{"compound": "LiSr2NaCl6", "space_group": "R3, No. 146", "method": "vdW-DF2", "average electron effective mass [mₑ]": 0.42}
{"compound": "ZrSi2CGe2", "space_group": "Imm2, No. 44", "method": "HISS", "calculated energy gap [eV]": 0.00}
{"compound": "FeRh2Hf", "space_group": "P4/mmm, No. 123", "method": "PBEsol", "remark": "not the ground state", "volume [A^3/atom]": 14.6}
{"compound": "InB2N3", "space_group": "P3m1, No. 156", "method": "SevenNet-l3i5 (machine-learned potential)", "ΔE_f [eV per atom]": -0.09}
{"compound": "AlGaPd2Ag4", "space_group": "P-6m2, No. 187", "method": "SevenNet-l3i5 (machine-learned potential)", "c44 [GPa]": 24.50, "Poisson's ratio (Voigt–Reuss–Hill average)": 0.390, "isotropic aggregate V_P [km s⁻¹]": 3.980, "transverse elastic wave velocity in the polycrystal [km s⁻¹]": 1.688, "Debye temperature (elastic) [K]": 218.2}
{"compound": "Ir4YMg", "space_group": "F-43m, No. 216", "method": "r2SCAN", "remark": "without LO-TO splitting", "highest-frequency Γ mode without LO–TO splitting [cm-1]": 244}
{"compound": "Co2Ru3W", "space_group": "P-6m2, No. 187", "method": "PBEsol+SOC", "electronic DOS in a window of about ±0.2 eV centered on the Fermi energy [states/eV per atom]": 1.104, "largest local magnetic moment (spin contribution) [μB]": 1.153, "largest absolute orbital contribution to an atom's magnetic moment [μB]": 0.070}
{"compound": "PbFI", "space_group": "P4/nmm, No. 129", "method": "vdW-DF3-opt1", "remark": "doubtful: it relaxed to a cell whose proportions differ from the given one's by over 8%", "ΔE_f [eV per atom]": -1.75}
{"compound": "hexagonal PdTe", "system": "+2.4% uniaxial deformation along [1-100]", "method": "PBEsol", "remark": "doubtful", "mean Fermi velocity ⟨v_F⟩ [10⁵ m/s]": 5.802}
{"compound": "half-Heusler TiPdSn", "space_group": "F-43m", "method": "PBEsol", "volume [A^3/atom]": 19.2}
{"compound": "Hf2Ti2C", "space_group": "P-3m1", "method": "MACE-MPA-0 (machine-learned potential)", "incompressibility [GPa]": 119}
{"compound": "ZnPdLa2As2O2", "space_group": "P-4m2, No. 115", "system": "+1.6% uniaxial deformation along [100]", "method": "HSEsol+SOC", "calculated energy gap [eV]": 0.00}
{"compound": "TaNaCs2Se4", "space_group": "I-42m, No. 121", "method": "PET-OMat-S (machine-learned potential)", "ΔE_f [eV per atom]": -1.10}
{"compound": "GaCuMg4", "space_group": "I422, No. 97", "method": "PET-MAD-S 1.6 (machine-learned potential)", "ΔE_f [eV per atom]": -0.12}
{"compound": "TaCrSrBaO6", "space_group": "F-43m, No. 216", "system": "external pressure of 6 GPa", "method": "PBEsol+DMFT", "remark": "not the ground state", "maximum long-time d-shell magnetic moment in the paramagnetic phase [μB]": 2.875, "max. d-shell μ_inst [μB]": 3.031}
{"compound": "CoK2F2Br2", "space_group": "C2/m, No. 12", "method": "HSE06", "volume [A^3/atom]": 23.3}
{"compound": "FeB", "space_group": "Cmcm, No. 63", "system": "+2.4% (001) biaxial strain", "method": "PBEsol", "remark": "without LO-TO splitting", "highest-frequency Γ mode without LO–TO splitting [cm-1]": 771}
{"compound": "Mg2CaSb2", "space_group": "P-3m1, No. 164", "system": "+1.5% [11-20] uniaxial strain, lateral dimensions fixed", "method": "HSE06", "calculated energy gap [eV]": 1.23}
{"compound": "ZnCu2GeS3Te", "space_group": "Cm, No. 8", "method": "SCAN", "calculated energy gap [eV]": 0.35}
{"compound": "Cu2ZnCl4", "space_group": "P-42m", "method": "LDA", "volume [A^3/atom]": 19.5}
{"compound": "GaAl2P3", "space_group": "P3m1", "system": "at 1.5 GPa", "method": "HSEsol", "calculated minimum direct energy gap [eV]": 3.033}
{"compound": "MgYPd2", "space_group": "P4/mmm", "method": "HSE06", "ΔE_f [eV per atom]": -0.93}
{"compound": "NaRbS", "space_group": "P4/nmm, No. 129", "system": "+1% uniaxial deformation along [001]", "method": "GW (G0W0 from PBE)", "calculated energy gap [eV]": 4.06}
{"compound": "SnLiRbCl6", "space_group": "P312, No. 149", "system": "external pressure of 3 GPa", "method": "PBEsol", "lowest optical-branch frequency at the BZ center (negative for an imaginary mode) [cm-1]": 27.20, "average high-frequency dielectric constant": 3.047, "isotropically averaged refractive index n(λ → ∞)": 1.746, "refractive index difference n_e − n_o": -0.072}
{"compound": "ZnPt2In", "space_group": "Cmcm", "method": "r2SCAN", "electronic DOS in a window of about ±0.2 eV centered on the Fermi energy [states/eV per atom]": 0.235}
{"compound": "WTlLu5O12", "space_group": "P1, No. 1", "method": "PBEsol", "remark": "doubtful", "average electron effective mass [mₑ]": 0.84}
{"compound": "Sr2HFCl2", "space_group": "P-4m2, No. 115", "method": "HSE12", "average electron effective mass [mₑ]": 0.50}
{"compound": "Al2Ga3P2Sb3", "space_group": "R3m, No. 160", "system": "at the lattice parameters of Ga3Al2As2Sb3", "method": "HSE06", "remark": "without LO-TO splitting", "highest-frequency Γ mode without LO–TO splitting [cm-1]": 414}
{"compound": "AuNiRhTa", "space_group": "I-4m2, No. 119", "method": "HSE06", "electronic DOS in a window of about ±0.2 eV centered on the Fermi energy [states/eV per atom]": 0.297, "mean Fermi velocity ⟨v_F⟩ [10⁵ m/s]": 6.493}
{"compound": "NiCuO2", "space_group": "C2/m, No. 12", "system": "+1% (001) biaxial strain", "method": "r²SCAN+SOC", "remark": "doubtful", "largest local magnetic moment (spin contribution) [μB]": 1.534, "largest absolute orbital contribution to an atom's magnetic moment [μB]": 0.076}
{"compound": "TiZn2Ge", "space_group": "C2/m", "method": "r2SCAN", "electronic DOS in a window of about ±0.4 eV centered on the Fermi energy [states/eV per atom]": 0.338, "max. Γ phonon freq. (computed cell) [cm-1]": 290.2}
{"compound": "B2 IrAl", "space_group": "Pm-3m", "method": "vdW-DF2", "ΔE_f [eV per atom]": -0.93, "measured": "formation enthalpy -185 kJ/mol (give or take 0.018, by direct synthesis calorimetry)"}